Computed values

Compound	Symmetry	System	Method	Remark	Result	lab value
rhombohedral ordered Mg0.25Zn0.75SiN2	R-3m	-	SevenNet-l3i5 (machine-learned potential)	-	volume per atom 8.8 Å^3/atom	-
hexagonal Hf5ZrN6	P-6m2	substitutional boron impurity at the nitrogen site (site 1 of 3), x_B = 16.7%	r2SCAN	-	cell length a 3.176 Å; unit-cell parameter c 16.48 Å; average nearest-neighbor distance at the 6-coordinate dopant site 2.312 Å; volumetric strain based on volume per atom 3.424 %	-
BaTe	-	film with its surfaces parallel to the (110) planes, around 10 Å in thickness	HSE06@PBE	-	calculated VBM–CBM gap 2.25 eV	-
B2 TiRu(110) slab	-	8.7 Å thick layer	PBEsol	-	calculated VBM–CBM gap 0.00 eV	bulk TiRu (B2, Pm-3m): band gap 0 eV (a metal, no gap)
2H-WSe2	P63/mmc	neutral tungsten antisite on the selenium site, 24-atom supercell, Se-rich conditions	rev-vdW-DF2	-	ΔEf 7.40 eV	-
monoclinic ordered In0.5Ga0.5P0.75As0.25	Cm	-	PET-OMat-S (machine-learned potential)	-	formation energy from the elements -0.29 eV/atom	-
monoclinic ordered NaCl0.6I0.4(100) slab	C2/m	6.1 Å thick layer	PW91	-	electron affinity χ 2.33 eV	-
orthorhombic ordered Zr0.5Hf0.25Ti0.25O2	Immm	-	MACE-MPA-0 (machine-learned potential)	-	volume per atom 12.5 Å^3/atom	-
orthorhombic ordered W0.5Mo0.5C(100) slab	Imm2	8.8 Å thick layer	PET-OMAD-S (machine-learned potential)	-	surface energy σ 3.82 J/m^2	-
orthorhombic Sn2AsBr	Pmn21	-	rev-vdW-DF2	doubtful: the gap is so narrow that the bands may be inverted	direction-averaged hole mass mh (harmonic mean) 0.316 m_e	-
orthorhombic AlGa2N3(100) slab	Imm2	6.3 Å thick layer	PBEsol	-	calculated VBM–CBM gap 1.91 eV	AlGa2N3 (alloy, P63mc): band gap 4.09 eV (film, photoluminescence peak)
cubic Ta2ReRu(110) slab	Fm-3m	9.0 Å thick layer	PBE	-	vacuum work function 4.70 eV	-
orthorhombic Ca12BiP2Sb3O3	Fmm2	-	PBEsol	-	calculated density 3.865 g/cc; mean NN distance 2.595 Å; cell length a 6.468 Å; unit cell dimension b 19.36 Å; unit-cell parameter c 15.99 Å; average distance d_avg from Bi to the 9 nearest atoms 3.256 Å	-
ZrSnSe4	Imma	neutral Se vacancy (next to 2 Sn and 1 Zr), 24-atom cell	PBE	-	average nearest-neighbor outward relaxation at the defect site 0.321 Å; maximum atomic displacement in the host lattice 0.504 Å	-
orthorhombic ordered NiGe0.5Si0.5(010) slab	Pmc21	16.9 Å thick layer	PBEsol	-	DOS within ~0.2 eV of EF 0.425 states/eV per atom	-
triclinic HfZrTi4N6	P-1	neutral oxygen at an interstitial site, 24-atom host supercell	PBEsol	doubtful: it relaxed to a cell whose proportions differ from the given one's by over 8%	DOS within ~0.4 eV of EF 0.353 states/eV per atom	-
orthorhombic ordered TiSi0.75Ge0.25	Fmmm	substitutional aluminum impurity at the silicon site (next to 4 Si and 8 Ti), x_Al = 8.33%	SCAN	-	DOS within ~0.4 eV of EF 0.549 states/eV per atom	-
rhombohedral ordered Na0.5Li0.5Ta0.5Nb0.5O3	R3	-	r2SCAN	-	volume per atom 11.3 Å^3/atom	-
orthorhombic Rb2HfI3Cl3	Fmm2	-	SevenNet-0 (machine-learned potential)	-	volume per atom 39.9 Å^3/atom	-
rocksalt AgCl	-	substitutional zinc impurity at the silver site, on 1 of 16 sublattice sites	PBEsol	-	cell length a 5.460 Å; average nearest-neighbor distance at the 6-coordinate dopant site 2.491 Å; volumetric strain based on volume per atom 0.680 %	-
rhombohedral CdSnO3	R32	substitutional aluminum impurity at the cadmium site, on 1 of 6 sublattice sites	r2SCAN	-	calculated HOMO-LUMO gap 0.000 eV	-
cubic Ti3Ni	Pm-3m	-	PBEsol	-	DOS within ~0.4 eV of EF 1.577 states/eV per atom	-
monoclinic ZrMoSe4	Cm	two-dimensional crystal, 1 monolayer	PBE	-	vacuum work function 5.60 eV	-
tetragonal ordered Hf0.5Zr0.5N(110) slab	P4/mmm	9.0 Å thick layer	PBE	-	DOS within ~0.2 eV of EF 0.405 states/eV per atom	-